Task: estimate the PBEsol result for ZrFeMnGe2 [I-4m2] ((110) plane strained biaxially by +1%).
Answer: net spin moment 0.74 μ_B/atom

Task: estimate the r2SCAN result for 87R-SiC [R3m] (+0.8% biaxial strain in the (0001) plane).
Answer: strain energy 2.525 meV per atom and half-trace of the in-plane stress tensor (compression negative) 4.823 GPa

Q: What does LDA give for SnZnS [P2_1/m]?
A: The density of states within about 0.2 eV of the Fermi energy is 0.211 states/eV per atom.

Task: estimate the MACE-MPA-0 (machine-learned potential) result for B4SbAsP2 [Pm] (under +3% shear between [010] and [001]).
Answer: strain energy 2.023 meV per atom and τ 1.559 GPa

Task: estimate the PBEsol result for CdLi2SiSe4 [I-42m].
Answer: enthalpy of formation -0.80 eV atom⁻¹

Q: What does PBEsol give for CdMgGe2P3As [P1]?
A: The median photon energy hν for optical transitions is 3.573 eV.

Q: What does PBEsol+D3(BJ) give for LuOH [F-43m]?
A: The lowest zone-center optical phonon frequency (negative if imaginary) is 357.7 cm^-1.

Q: What does rSCAN give for RuHf7 [I4/mmm]?
A: The density of states within about 0.2 eV of the Fermi energy is 1.285 states/eV per atom.

In the lab, SnTi3 (Cmcm) shows a = 5.87, b = 10.37, c = 4.76 Å (93 K, powder X-ray diffraction, on the paper's own axes). In the lab, SnTi3 (P63/mmc) at ambient pressure shows a density of 6 g/cm³.
Task: estimate the r2SCAN result for orthorhombic SnTi3 (at 8 GPa).
Answer: cell parameter a 5.617 Å, lattice parameter b 10.30 Å, unit-cell parameter c 4.651 Å, density 6.477 g/cm^3, mean nearest-neighbour (NN) spacing 2.762 Å and shortest center-to-vertex distance in the Sn coordination polyhedron 2.808 Å

Q: What does PET-MAD-S 1.6 (machine-learned potential) give for Y2TeS [R-3m] (remark: without LO-TO splitting)?
A: The highest phonon wavenumber at q = 0 (without LO–TO splitting) is 297 cm^-1.

Q: What does optB86b-vdW give for Re2Nb2S7Te [Pm] (under uniaxial strain of +1.5% in the [010] direction)?
A: The calculated energy gap is 0.43 eV.

Experimentally, SnO2 (P42/mnm) has a band gap of 3.6 eV (300 K, optical).
Task: estimate the HSE06@PBE result for anatase-type SnO2.
Answer: calculated direct band gap 3.697 eV

Q: What does r2SCAN give for orthorhombic ZrCaO3 [Pnma] (under uniaxial strain of -1.6% in the [010] direction)?
A: The d_max from O to its first coordination shell is 2.450 Å and the mean ε_trans is 0.358 %.

Task: estimate the r2SCAN result for Mo3Ti2 [C2/m].
Answer: cell volume per atom 15.9 A^3/atom

Task: estimate the SevenNet-l3i5 (machine-learned potential) result for CuCo3 [Pmmn].
Answer: cell volume per atom 11.1 A^3/atom

Task: estimate the mBJ result for Cd2Mg2Cs4Sb3As [Fmm2].
Answer: harmonic average of the effective mass of holes over crystal directions 0.538 m_0